Simulation summary

crystal; space group; case; functional; result; lab value
hexagonal PdSrO3; P63mc, #186; -; TPSS; computed band gap Eg 1.66 eV; -
cubic InCo2Ti; Fm-3m, #225; -; PBEsol+SOC; "density of states N(E) averaged over approximately EF ± 0.2 eV 0.468 states/eV per atom; maximum local spin moment 0.650 μ_B; largest magnitude of the atomic orbital moment μL 0.024 μ_B"; -
rhombohedral CdBaSe2O6; R-3, #148; -; r2SCANh+SOC; V/N 16.3 Å^3/atom; CdBaSe2O6 (Pnma): volume 16.10 Å³/atom (273 K, diffraction)
trigonal Pt2TiSe6; P-3m1, #164; -; r2SCAN; density of states N(E) averaged over approximately EF ± 0.2 eV 0.192 states/eV per atom; -
Ga2AlBP4; Amm2; -1.5% uniaxial strain along [010]; PBEsol; min. optical phonon freq. at Γ (imag. as negative) 79.69 cm^-1; -
hexagonal CoRhTa; P63/mmc, #194; (0001) in-plane biaxial strain of +3%; r2SCAN; min. optical phonon freq. at Γ (imag. as negative) 72.49 cm^-1; -
tetragonal SnPt2ZnSr; I-4m2, #119; -; PET-MAD-S 1.6 (machine-learned potential); "C44 34.25 GPa; ν_VRH 0.366; aggregate compressional wave velocity VP 3.561 km/s; polycrystalline transverse sound velocity 1.637 km/s; Debye temperature from elastic constants 197.4 K"; -
Mg4ZnO5; Immm; -; r2SCAN; "average κL at 300 K 20.47 W/m-K; directionally averaged lattice thermal conductivity at 300 K without isotope scattering 21.29 W/m-K"; -